Calculated properties

| Crystal | Symmetry | Theory | Remark | Volume [Å³ per atom] | expt. |
|---|---|---|---|---|---|
| BN | F-43m | GGA-PBEsol | - | 5.9 | volume 5.91 Å³/atom (diffraction) |
| Si$_2$CGe | P6$_3$mc | GGA-PBEsol | - | 15.0 | - |
| Y$_2$ScAlN$_4$ | R3m | PET-OMAD-S (machine-learned potential) | - | 12.0 | - |
| MoCo | P4/mmm | SevenNet-0 (machine-learned potential) | - | 12.9 | - |
| Ga4Al2N4SbP | Cm | GGA-PBE | - | 16.6 | - |
| Pb$_4$SnSe$_5$ | R$\bar{3}$m | GGA-PBEsol | - | 27.9 | - |
| Si2Ge3C3 | R3m | GGA-PBE | - | 14.1 | - |
| ordered Sc$_{0.5}$In$_{0.5}$N | R3m | PET-MAD-S 1.6+D3(BJ) (machine-learned potential) | - | 14.9 | - |
| FeNbO4 | Cmmm | MACE-MPA-0 (machine-learned potential) | not the ground state | 11.5 | FeNbO4 (P2/c): volume 10.82 Å³/atom (diffraction) |
| GaAlNP | Pmn2$_1$ | WC | - | 15.4 | - |
| ordered Ta$_{0.5}$Nb$_{0.5}$C | R$\bar{3}$m | GGA-PBEsol | - | 11.0 | - |
| wurtzite AlN | P6$_3$mc | PET-OMAD-S (machine-learned potential) | - | 10.5 | volume 10.43 Å³/atom (diffraction) |
| Ga$_6$P$_5$N | P31m | r²SCAN | - | 18.5 | - |
| ordered In$_{0.5}$Ga$_{0.5}$N | Cm | GGA-PBEsol | - | 13.3 | - |
| Pd4SiGe3 | Pm | GGA-PBEsol | - | 15.5 | - |
| Co$_2$Ag$_2$Si$_3$Ge | Pm | GGA-PBE | - | 14.9 | - |